Simulation summary

When wolframite InO4Ta in P2/c, monoclinic is calculated with QSGW with the vertex, the fundamental gap from vertex-corrected quasiparticle self-consistent GW is 6.54 eV and the minimum vertical gap E_g,dir at the vertex-corrected QSGW level is 6.74 eV.
We ran DFT (r2SCAN) on Y5Au2 in C2/c and found that its volume is 28.3 Å^3/atom.
When N2SiTi4 in Cmcm, orthorhombic is calculated with G0W0@r2SCAN, the excited-electron lifetime at 2 eV from one-shot GW is 4.7 fs, the hot-electron inelastic mean free path at 2 eV calculated with G0W0 is 0.8 nm, the hot-electron inelastic mean free path at 5 eV calculated with G0W0 is 0.2 nm, the G0W0 hole lifetime at 2 eV is 4.7 fs and the G0W0 hole inelastic mean free path at 2 eV is 1.3 nm.
When alpha-GeSe in Pnma, orthorhombic is calculated with HSE06, on the structure from r2SCAN+rVV10, the HSE06 electronic dielectric constant is 12.25.
We ran HSEsol on Cu2AlBS4 in I-4 and found that its static dielectric constant κ is 7.8.
When PbPtSe in Pca2_1, orthorhombic is calculated with vdW-DF3-opt2, the magnetic moment per atom is 0.00 μ_B/atom.
We ran HSE06+D3 on AsS6Sb3 in Pmc2_1, orthorhombic and found that its ΔH_f is -0.25 eV atom⁻¹.
We ran DFT (r2SCAN) on the (01-18) surface of Nb2VC2 in R-3m and found that its E_surf is 2.30 J/m2.
When CuO6V2 in P-1, triclinic is calculated with Boltzmann equation in r2SCAN+U, the coherence fraction κ_C/κ_L at 300 K (r2SCAN+U, BTE) is 7.76 % and the average phonon linewidth-to-frequency ratio at 300 K from the Boltzmann transport equation with r2SCAN+U is 2.80 %.
When CFe2Ho2Si2 in C2/m, monoclinic is calculated with r2SCAN+rVV10 (remark: 4f levels left out), the theoretical bandgap is 0.00 eV.
When CaO4Ru in Pbcn, orthorhombic is calculated with DFT (r2SCAN), the theoretical bandgap is 0.85 eV.
In the lab, PbSe (Fm-3m) shows a volume of 28.67 Å³/atom (298 K, diffraction). We ran vdW-DF3-opt2 on PbSe in Cmcm, orthorhombic and found that its volume is 28.5 Å^3/atom.